t-tellurium, at p = 3 GPa by PBE+D3(BJ) → volume per atom 29.7 Å3/atom; vs measured: Te (P3121) at ambient pressure: volume 33.94 Å³/atom (diffraction)
Cd2BiTaO6 [R-3], -1% biaxial strain in the (0001) plane by MACE-MPA-0 (machine-learned potential) → volume per atom 14.1 Å3/atom
CuGaCr2Se6 [R3], +0.5% uniaxial strain along [0001] by PBEsol → volume per atom 19.3 Å3/atom
ordered Ge0.25Si0.75 [P-4m2] by LDA → volume per atom 20.1 Å3/atom
BaTiO2S [P4/mmm] by LDA → volume per atom 15.5 Å3/atom
RuCu [Pm-3m], at 12 GPa by PW91 → volume per atom 12.3 Å3/atom
Ta3As5 [Pmmm] by r2SCAN → volume per atom 17.1 Å3/atom
15R-carborundum [R3m] by GFN1-xTB (tight binding) (remark: doubtful: it relaxed to a cell whose proportions differ from the given one's by over 8%) → volume per atom 12.1 Å3/atom; vs measured: SiC (P3m1): volume 10.33 Å³/atom (diffraction)
BaNiOSe [Cmcm], uniaxial strain ε = +0.5% along [100] by PBE → volume per atom 20.6 Å3/atom
InBN2 [Pmn2_1] by LDA → volume per atom 9.7 Å3/atom
Cu2In2SSe3 [C2] by LDA → volume per atom 22.7 Å3/atom
Ti2Fe4SnC [P4/mmm], at 4 GPa by PET-OMat-S (machine-learned potential) → volume per atom 11.7 Å3/atom
ordered W0.75Mo0.25O3 [P4mm], -1% (001) biaxial strain by PBEsol → volume per atom 13.8 Å3/atom
VNiCu [Imm2], uniaxial strain ε = +1.5% along [001] by PBEsol → volume per atom 11.4 Å3/atom
ferroelectric caesium dihydrogen phosphate by PBE+D3(BJ) → volume per atom 15.0 Å3/atom; vs measured: volume 14.64 Å³/atom (diffraction)
NbMo2N3 [P-6m2], -1% (10-10) biaxial strain by PET-OMat-S (machine-learned potential) → volume per atom 10.3 Å3/atom
HfZrN [Cmmm], uniaxial strain ε = +2% along [010] by vdW-DF-cx → volume per atom 15.8 Å3/atom
La2FeNiGa4 [Amm2], +2.4% (001) biaxial strain by PBE → volume per atom 21.0 Å3/atom
magnesium germanium diphosphide [Pna2_1] by BLYP+D3 → volume per atom 22.6 Å3/atom
WTe2 [Pmn21], -2% uniaxial strain along [010] by PBE+D3(BJ) → volume per atom 24.6 Å3/atom
Zr2Mo2C3Si [P6_3mc], uniaxial strain ε = -1% along [0001] by r2SCAN → volume per atom 12.8 Å3/atom
NbRuO4 [Cmmm], -1% (010) biaxial strain by PET-MAD-S 1.6 (machine-learned potential) → volume per atom 11.0 Å3/atom
TaRuCN [R3m] by PBE → volume per atom 10.9 Å3/atom
Sr2ZrRuO6 [I4/m], at p = 4.5 GPa by SevenNet-0 (machine-learned potential) → volume per atom 13.1 Å3/atom
In2Cu [Fm-3m], +1.6% uniaxial strain along [001] by LDA → volume per atom 19.6 Å3/atom
BaPbSn2O6 [Amm2], -1.5% (100) biaxial strain by PBEsol → volume per atom 13.7 Å3/atom
gray tin (elemental tin) by r2SCAN → volume per atom 35.4 Å3/atom; vs measured: volume 34.19 Å³/atom (diffraction)
In2O3 [R-3] by PBEsol → volume per atom 13.5 Å3/atom; vs measured: In2O3 (R-3c): volume 12.61 Å³/atom (diffraction)
CrNiSb [P-62m], -0.5% biaxial strain in the (0001) plane by PBEsol → volume per atom 15.4 Å3/atom
ZrSiO4 [F-43m] by PBE → volume per atom 23.8 Å3/atom; vs measured: ZrSiO4 (I41/amd): volume 10.88 Å³/atom (diffraction)
AgCuPdSn [Pm] by PBEsol → volume per atom 15.9 Å3/atom
Cu2HOI [Pnma], at p = 4 GPa by SevenNet-0 (machine-learned potential) (remark: doubtful: it relaxed to a cell whose proportions differ from the given one's by over 8%) → volume per atom 16.4 Å3/atom